Rh7Sc4Si6 (Im-3m), pH: 1 | a Pourbaix diagram (r2SCAN, with tabulated energies of ions and oxides) | aqueous decomposition free energy ΔG_pbx at 0.8 V and pH 1: 3.70 eV per atom | dissolved plus gaseous atom fraction on an O- and H-free basis (pH = 1, E = 0.8 V): 59 % | volume ratio of oxygen-containing solid products to the parent phase at pH 1 and 0.8 V: 0.9